DFT results

According to PBEsol, LiAuSb (P-43m) has a volume per atom of 21.7 Å^3/atom. According to BLYP, ZrNbNi2 (Pm) has a volume per atom of 16.4 Å^3/atom. According to WC, PtGeSTe (R3m) has a volume per atom of 19.7 Å^3/atom. At the PBEsol level, Cu2ZnGeSe4 (I-4) shows a volume per atom of 21.5 Å^3/atom. As measured, Cu2ZnGeSe4 (I-42m) has a volume of 21.73 Å³/atom (diffraction). At the PBEsol level, SiIn (I-4m2) shows a volume per atom of 20.5 Å^3/atom. At the SevenNet-l3i5 (machine-learned potential) level, NaFeBr4 (P4/mmm) shows a volume per atom of 32.7 Å^3/atom. According to PBEsol, Ga7YP8 (P3m1) has a volume per atom of 21.2 Å^3/atom. According to rev-vdW-DF2, WMo3O12 (Pm) (-2.4% uniaxial strain along [100]) has a volume per atom of 12.7 Å^3/atom. At the PET-OMat-S (machine-learned potential) level, TiSi (Cmmm) (+1% biaxial strain in the (100) plane) shows a volume per atom of 14.8 Å^3/atom. At the PBEsol level, Sc2GeSiO7 (Cm) (at 12 GPa) shows a volume per atom of 10.9 Å^3/atom. According to PBEsol, Cu3PS4 (Pmc2_1) has a volume per atom of 17.5 Å^3/atom. In experiments on Cu3PS4 (Pmn21), the volume is 17.52 Å³/atom (diffraction). At the GFN1-xTB (tight binding) level, Si3CGe2 (Imm2) (-1% uniaxial strain along [010]) shows a volume per atom of 18.1 Å^3/atom. At the GFN1-xTB (tight binding) level, WMo3S3Se5 (P3m1) (-1.2% biaxial strain in the (0001) plane) (remark: doubtful: it relaxed to a cell whose proportions differ from the given one's by over 8%) shows a volume per atom of 18.4 Å^3/atom. According to MACE-MPA-0 (machine-learned potential), ScInN2 (C2/m) (+2.25% biaxial strain in the (001) plane) has a volume per atom of 12.6 Å^3/atom. At the PBEsol level, double perovskite Ba2CoWO6 shows a volume per atom of 13.0 Å^3/atom. Experiment gives Ba2CoWO6 (Fm-3m) a volume of 13.33 Å³/atom (diffraction). According to PBEsol, HfFe2 (Fd-3m) (spins alternating (001) planes) has a volume per atom of 13.1 Å^3/atom. According to PET-OMat-S (machine-learned potential), Ni2CoAl (P3m1) (at 2.5 GPa) has a volume per atom of 11.4 Å^3/atom. According to PBE+D3(BJ), NbW3S3Se5 (Cm) (-1% uniaxial strain along [001]) has a volume per atom of 19.1 Å^3/atom. At the PBE level, In4GaP2Sb3 (R3m) (+2.4% uniaxial strain along [0001]) shows a volume per atom of 31.4 Å^3/atom. According to PBE+D3(BJ), Ti2Cl3I3 (Amm2) (-0.5% uniaxial strain along [100]) has a volume per atom of 29.4 Å^3/atom. At the PET-OMAD-S (machine-learned potential) level, LiBaLaTeO6 (F-43m) (at 8 GPa) shows a volume per atom of 12.3 Å^3/atom. According to PBEsol, HfSnGeSiO8 (P2) has a volume per atom of 10.0 Å^3/atom. According to SevenNet-l3i5 (machine-learned potential), HfZrN2 (P-6m2) has a volume per atom of 12.0 Å^3/atom. According to PET-OMat-S (machine-learned potential), AlGa3O6 (R3) (+1.5% biaxial strain in the (0001) plane) has a volume per atom of 9.9 Å^3/atom.